crystal & space group & system & theory & volume [Å³ per atom] & experiment \\
\hline
monoclinic chromium nickel boride (Cr$_{3}$Ni$_{3}$B$_{2}$) & P2$_{1}$ & - & PBE & 9.9 & - \\
trigonal GaAlNAs & P3m1 & -0.8% biaxial strain in the (0001) plane & PBEsol & 15.9 & - \\
L10 PdFe & P4/mmm & no spin & PBEsol & 12.3 & - \\
antiperovskite Sr3PbO & Pm-3m & - & LDA & 25.8 & volume 27.32 Å³/atom (diffraction) \\
rhombohedral scandium indium aluminum nitride (Sc$_{2}$In$_{2}$AlN$_{5}$) & R3m & -0.75% uniaxial strain along [0001] & PBEsol & 11.1 & - \\
8H-silicon carbide & - & +3% biaxial strain in the (0001) plane & PBEsol & 10.9 & unstrained SiC (8-layer polytype, P63mc): volume 10.34 Å³/atom (diffraction) \\
monoclinic copper scandium aluminum oxide (Cu$_{2}$ScAlO$_{4}$) & C2/m & -0.5% uniaxial strain along [010] & r2SCAN & 11.3 & - \\
orthorhombic cesium gold telluride (CsAuTe) & Pmma & - & PET-OMat-S+D3(BJ) (machine-learned potential) & 39.2 & volume 39.55 Å³/atom (diffraction) \\
monoclinic hafnium zirconium niobium nitride (HfZr$_{4}$NbN$_{6}$) & Cm & +3% biaxial strain in the (001) plane & BLYP & 12.9 & - \\
orthorhombic GeSi$_{2}$O$_{6}$ & C222 & +1% biaxial strain in the (100) plane & PBEsol & 14.8 & - \\
rhombohedral SnBiSbSe$_{4}$ & R3m & +2% uniaxial strain along [0001] & PBEsol & 25.9 & - \\
tetragonal Te$_{3}$SeO$_{12}$ & P4/m & - & r2SCAN & 12.2 & - \\
trigonal Zn$_{2}$SeTe & P3m1 & +1.5% biaxial strain in the (11-20) plane & PET-OMat-S (machine-learned potential) & 27.1 & - \\
trigonal lithium platinum carbide (Li$_{2}$PtC$_{2}$) & P$\bar{3}$m1 & +1% uniaxial strain along [11-20] & r2SCAN & 13.3 & - \\
CdCl2-type nickel chloride & - & at 3 GPa & rev-vdW-DF2 & 18.0 & NiCl2 (R-3m) at ambient pressure: volume 20.31 Å³/atom (diffraction) \\
cubic intermetallic LiRhIn$_{2}$ & Fm$\bar{3}$m & - & WC & 16.8 & - \\
monoclinic In$_{3}$AlB$_{2}$N$_{6}$ & Cm & - & PET-MAD-S 1.6 (machine-learned potential) & 11.1 & - \\
rhombohedral BaZrPI & R3m & -2.4% biaxial strain in the (10-10) plane & PET-OMAD-S (machine-learned potential) & 26.9 & - \\
trigonal GeBi$_{3}$SbTe$_{7}$ & P3m1 & -1.5% biaxial strain in the (0001) plane & rVV10 & 33.9 & - \\
trigonal MgHg$_{2}$STe$_{2}$ & P3m1 & - & r2SCAN & 31.5 & - \\
α-quartz SiO2 & P3221 & +1% uniaxial strain along [0001] & MACE-MPA-0 (machine-learned potential) & 13.5 & unstrained SiO2 (P3121): volume 12.56 Å³/atom (diffraction) \\
tetragonal barium lead zirconium oxide (BaPbZr$_{2}$O$_{6}$) & P4/mmm & - & SevenNet-l3i5 (machine-learned potential) & 15.2 & - \\
trigonal indium gallium selenide (InGa$_{3}$Se$_{4}$) & P3m1 & -1% biaxial strain in the (0001) plane & r²SCAN+rVV10 & 25.3 & - \\
rhombohedral InGaPAs & R3m & -1% biaxial strain in the (0001) plane & PET-OMat-S (machine-learned potential) & 24.7 & - \\